DFT results

pyrite-type RhTe₂ / r2SCAN / density of states within about 0.4 eV of the Fermi level: 0.625 states/eV per atom
intermetallic TiCoAgAl (#99), -2.4% (001) biaxial strain / WC / density of states within about 0.2 eV of the Fermi level: 0.873 states/eV per atom / energy relative to the unstrained cell: 6.353 meV/atom / mean in-plane stress, positive in tension: -3.111 GPa
beta-Sn3N4 (P63/m) / RPBE+D3 (remark: doubtful: it includes the strain energy of another functional's geometry) / formation energy: 0.4 eV/atom
hafnium cobalt boride (HfCoB) (#189) / MACE-MPA-0 (machine-learned potential) / shear modulus (Hill average): 121.8 GPa / Young's modulus (Hill average): 306.3 GPa / elastic constant C11: 373.5 GPa / elastic constant C12: 126.6 GPa / elastic constant C13: 141.2 GPa / elastic constant C33: 330.8 GPa
Sr₂TiN₂F₂ (#139) / SevenNet-0 (machine-learned potential) / shear modulus (Hill average): 40.73 GPa / Young's modulus (Hill average): 105.7 GPa / elastic constant C11: 210.2 GPa / elastic constant C12: 61.38 GPa / elastic constant C13: 47.86 GPa / elastic constant C33: 100.8 GPa
bcc Fe (Im-3m) / WC / volume: 11 Å³/atom [experiment: volume = 11.84 Å³/atom (diffraction)]
In₄Al₂NSb₅ (#156) / PBEsol / density of states within about 0.4 eV of the Fermi level: 0.140 states/eV per atom
magnesium lanthanum oxide (MgLa₂O₄) (#139), uniaxially strained by +0.8% along [110] / SevenNet-0 (machine-learned potential) / energy relative to the unstrained cell: 0.403 meV/atom / uniaxial stress, positive in tension: 1.161 GPa